Computed values

* U7K2O22 (space group Pbam): r2SCAN surface oxygen vacancy formation energy 2.53 eV
* InLuO3 (space group P63cm): HSE06 with spin-orbit coupling where it matters, at 300 K n-type DOS effective mass md* at the HSE06 level 0.36 mₑ
* chalcopyrite silver aluminum selenide: r²SCAN+rVV10 calculated smallest direct band-gap energy Eg,dir 1.77 eV [experiment: band gap = 2.55 eV]
* AuGeTe (space group Pmn21): r2SCAN surface area fraction of the dominant form on the equilibrium crystal shape 81 %, Wulff shape flatness 7.412, elongation of the equilibrium morphology 1.15, E_f of a 5 nm nanoparticle 0.017 eV atom⁻¹
* scandium oxyorthosilicate (space group C2/c): r2SCAN mass density 3.41 g/cc, formation energy ΔEcp relative to the most competing phases -1 meV atom⁻¹, E_coh per atom 6.94 eV atom⁻¹ [experiment: Sc2SiO5 (monoclinic C2/c): density = 3.52 g/cm³ (single crystal)]
* chalcopyrite copper gallium telluride(110) surface (space group I-42d): the study of adsorption in HSE06+D4 (starting from r²SCAN's structures) (remark: at this coverage) HSE06+D4 adsorption energy of hydrogen 0.65 eV
* CuAu-I ordered InGaAs2 (space group P-4m2), Cr on Ga's site: r²SCAN+rVV10, against HSE06's band edges donor ionisation energy (EC − ED) 0.65 eV, EA − EV 0.62 eV, depth ΔE of the deepest defect level from the closer of Ec and Ev 0.08 eV
* CdMg4Se5 (space group I-4), neutral selenium vacancy (V_Se), at the Se-rich extreme: r²SCAN+rVV10 defect formation enthalpy ΔHf 3.84 eV
* RbAg3Ge2 (space group Pmmn): r2SCAN V/N 25.3 A^3/atom
* Al2GdSi2 (space group P-3m1): r2SCAN formation energy per atom -0.41 eV atom⁻¹
* Rh2Si (space group Pnma), temperature: 1600: PET-MAD spread in axial thermal expansivity (largest minus smallest) from 300 to 1600 K, by molecular dynamics with a foundation-model potential 8.1 ppm/°C
* Cd4SrGe2 (space group Cmmm): r2SCAN V/N 23.1 A^3/atom
* Co8MnY3 (space group R-3m): r2SCAN max. atomic moment 3.25 μ_B, spontaneous magnetization 0.90 T, magnitude of the spin polarization at the Fermi level 63 %, energy gain of the FM state over the most stable alternative spin configuration 63 meV per magnetic atom
* MoNb2O8 (space group P1): HSE06 calculated band-gap energy 3.26 eV
* ScKSe2 (space group R-3m): HSE06 formation energy per atom -1.82 eV atom⁻¹
* LiPd2Be (space group Fm-3m): r2SCAN mass density 8.13 g/cc, formation energy ΔEcp relative to the most competing phases -14 meV atom⁻¹, E_coh per atom 3.93 eV atom⁻¹, density of states at the Fermi level 0.17 per eV per atom
* Zn2P2Se6 (space group C2/m): HSE06+D3 calculated smallest direct band-gap energy Eg,dir 2.50 eV, calculated Eg (with SOC) 2.30 eV, mass density 5.08 g/cc, formation energy ΔEcp relative to the most competing phases -30 meV atom⁻¹
* SnRhS (space group P21/c), neutral rhodium vacancy (V_Rh): r2SCAN total magnetic moment change ΔM upon vacancy formation 0.94 μ_B
* AuAg3La(100) surface (space group P21/m): r2SCAN surface energy 0.86 J/m²
* Cu2GeTe3 (space group Imm2), (011) surface: r²SCAN+rVV10 surface energy 0.54 J/m²
* TlHP2O7 (space group P21/c): r²SCAN+rVV10 EST (electron) 0.43 eV, self-trapped electron level depth 1.73 eV
* Ga15Ir24TiLa8 (space group Cmm2): r2SCAN net magnetization 0.00 μB/atom
* ZnNi2Sr (space group Pmma): RPA on RPBE's orbitals, for r²SCAN's lowest face E_surf (RPA) 0.59 J/m²
* Tl2TeS4 (space group C2/m): r²SCAN+rVV10 net magnetization 0.00 μB/atom
* α-TiY2O5, gap: HSE06, wavelength: 589, thickness: 500: r²SCAN with independent particles and HSE06's gap, at long wavelengths long-wavelength refractive index (IPA) 1.96, static birefringence Δn (IPA) 0.015
* Nb36CuSr5O96 (space group P1): r2SCAN (remark: the magnetic order is undecided) max. atomic moment 0.63 μ_B, spontaneous magnetization 0.01 T
* Ga5Ag2Mg4(201) surface (space group P2/m): r2SCAN surface energy 0.85 J/m²
* RuInSr2O6(10-2) surface (space group P21/c): r2SCAN surface energy 1.53 J/m²
* Zr2Sc3N4 (space group C2/m): r2SCAN surface energy of the most stable facet and termination in the N-rich limit 1.41 J/m², work function Φ for the most stable facet and termination at the N-rich limit 2.82 eV
* cubic perovskite SrCoO3 (space group Pm-3m), (110) surface: r2SCAN surface energy 0.95 J/m²
* SrRuB (space group P4/nmm), (001) surface: RPBE DFT (RPBE) adsorption energy for H* -0.498 eV, energy of adsorption of CO (GGA-RPBE) -1.13 eV, difference in adsorption energy (H minus CO) calculated with the RPBE functional 0.63 eV
* sigma-nickel pyrophosphate: r²SCAN+U modulus of elasticity in shear 73 GPa, elastic modulus 186 GPa